Computed values

G0W0@r2SCAN gives ordered Mg0.25Cd0.75Au in Im-3m, cubic (start: r²SCAN) an excited-electron lifetime at 2 eV from one-shot GW of 16.6 fs, an electron inelastic mean free path λ at 2 eV in the G0W0 approximation of 21.8 nm, a hot-hole lifetime at 2 eV (G0W0) of 14.5 fs, a hole IMFP at 2 eV (G0W0) of 16.7 nm and an electron inelastic mean free path λ at 5 eV in the G0W0 approximation of 4.5 nm. r2SCAN predicts that Fe2Co in P-3m1, trigonal has a ρ of 8.27 g/cm^3, a ΔE vs. competing phases of 6 meV per atom, an atomisation energy per atom of 4.84 eV per atom and an electronic DOS g(EF) of 0.39 per eV per atom. r2SCAN+U predicts that CrTaO4 in P2/c, monoclinic has a heat of formation of -2.9 eV per atom. r2SCAN+rVV10 predicts that K2In2BiSb in C2/m, monoclinic has a B0 of 24 GPa. r2SCAN gives Si3N4 in R3c, rhombohedral a V/N of 10 Å^3/atom. Measurements on Si3N4 (P63/m) find a volume of 10.39 Å³/atom (200 K, diffraction). r2SCAN gives Hf3H8 in R-3m, rhombohedral a heat of formation of -0.4 eV per atom. optB86b-vdW predicts that CsCuMgTe3 in Cmcm has a ρ of 5.57 g/cm^3, a ΔE vs. competing phases of 113 meV per atom and an electronic DOS g(EF) of 0.29 per eV per atom. r2SCAN+rVV10 predicts that a (11-20) slab of Al2Mo3N6 in P63/mcm, hexagonal has a surface energy of 3.1 J m⁻². ensemble Monte Carlo (on r2SCAN's valleys corrected by HSE06, with an input set by hand) gives InGaSe3 in Cmc21, orthorhombic (bands: hse06, direction: fastest, kelvin: 300, field: 100, length: 50, height: 0.8) (remark: with an input chosen by hand) a peak drift velocity vp of electrons of 1.15 10⁷ cm/s, an E-field to attain 90% of max. electron velocity of 27 kV/cm, a field Ep at the maximum of the electron velocity-field characteristic of 38 kV/cm, a relative decrease in electron velocity between the peak-velocity field and twice that field of 24 %, an electron drift velocity at 100 kV/cm of 0.74 10⁷ cm/s and a mean electron energy ⟨E⟩ (F = 100 kV/cm) of 0.535 eV. r2SCAN+U gives Li3CrF6 in R3, rhombohedral (remark: the magnetic order is undecided) a total magnetic moment per atom of 0.3 Bohr magnetons per atom. r2SCAN+rVV10 gives Th2As3S in Pmma, orthorhombic a B0 of 105 GPa. Meep, on r2SCAN gives Ba2NbO4 in I4/mmm, tetragonal a WGP extinction ratio at 248 nm of 15.6 dB and a TM transmittance of the wire-grid polarizer at 248 nm of 59 %.